rev-vdW-DF2 run on TiCu3LiTe4 in P-43m, +4.5% biaxial strain in the (111) plane finished: atomic volume = 26 Å³ per atom
TPSS run on Hf2SiN4 in P-3m1 finished: atomic volume = 13 Å³ per atom
HSE03 run on Pt3Cu in I4/mmm finished: atomic volume = 14 Å³ per atom
TM run on CuAgHf2 in P4mm finished: atomic volume = 18 Å³ per atom
LDA run on Cu3Ni in Cmmm finished: atomic volume = 11 Å³ per atom
r2SCAN run on AgMgSe2O6 in C2/m, +1.2% uniaxial strain along [100] finished: atomic volume = 15 Å³ per atom
PBEsol+D3 run on PNO2F6 in Cmmm, at 0.5 GPa (remark: doubtful: it relaxed to a cell whose proportions differ from the given one's by over 8%) finished: atomic volume = 11 Å³ per atom
optB88-vdW run on YHS2 in Pmn21 finished: atomic volume = 21 Å³ per atom
PBEsol run on Al5GaPAs5 in P3m1 finished: atomic volume = 22 Å³ per atom
PET-OMat-S (machine-learned potential) run on Zn2MgS2Se in P3m1, +0.5% biaxial strain in the (0001) plane finished: atomic volume = 22 Å³ per atom
r2SCAN run on ordered Mg0.8Zn0.2O in R-3m, -0.8% biaxial strain in the (0001) plane finished: atomic volume = 9 Å³ per atom
r2SCAN run on gurimite (V2Ba3O8), -1.5% biaxial strain in the (0001) plane finished: atomic volume = 16 Å³ per atom; vs measured: unstrained V2Ba3O8 (R-3m): volume = 15.88 Å³/atom (diffraction)
MACE-MPA-0+D3(BJ) (machine-learned potential) run on TlIn3H4O4 in P1 finished: atomic volume = 17 Å³ per atom
r2SCAN+D3(BJ) run on δ-AuSn in P63/mmc finished: atomic volume = 22 Å³ per atom; vs measured: volume = 22.35 Å³/atom (diffraction)
optB86b-vdW run on Au2Sr2GeSi in P4mm finished: atomic volume = 24 Å³ per atom
PBEsol run on Zn3Zr4Ta in P4/mmm finished: atomic volume = 18 Å³ per atom
PET-OMAD-S (machine-learned potential) run on In2Ga4N2SbAs3 in P1 finished: atomic volume = 21 Å³ per atom
r2SCAN run on NbHfCa2N4 in P2/m finished: atomic volume = 13 Å³ per atom
r2SCAN run on Al2Ti5Mg in Cmmm finished: atomic volume = 17 Å³ per atom
SevenNet-0 (machine-learned potential) run on Al5N2As3 in R3m finished: atomic volume = 17 Å³ per atom
mBEEF run on BiInSe2 in R3m finished: atomic volume = 31 Å³ per atom
r2SCAN run on Al2InScN4 in R-3m, at 2.5 GPa finished: atomic volume = 10 Å³ per atom
AM05 run on TlVF3 in Pm-3m finished: atomic volume = 14 Å³ per atom
r2SCAN run on ordered PbS0.4Se0.6 in Immm finished: atomic volume = 28 Å³ per atom
r2SCAN run on Cu3YP in P4mm finished: atomic volume = 15 Å³ per atom
r2SCAN+D3(BJ) run on GeAsSe in Pnna, -1.5% biaxial strain in the (001) plane finished: atomic volume = 25 Å³ per atom; vs measured: unstrained GeAsSe (Pnna): volume = 24.94 Å³/atom (diffraction)
PET-OMAD-S (machine-learned potential) run on InCu2 in R3m finished: atomic volume = 15 Å³ per atom
PET-OMat-S (machine-learned potential) run on ordered Sc2In0.5Al0.5 in P-6m2 finished: atomic volume = 22 Å³ per atom
r2SCAN run on Ge4Si3C in Pm finished: atomic volume = 19 Å³ per atom
vdW-DF2 run on VMgCaI6 in P312 finished: atomic volume = 39 Å³ per atom
PET-OMAD-S (machine-learned potential) run on GaAs in P42/mnm finished: atomic volume = 24 Å³ per atom; vs measured: GaAs (F-43m): volume = 22.59 Å³/atom (diffraction)
HSE06 run on In2BC2 in I4/mmm finished: atomic volume = 13 Å³ per atom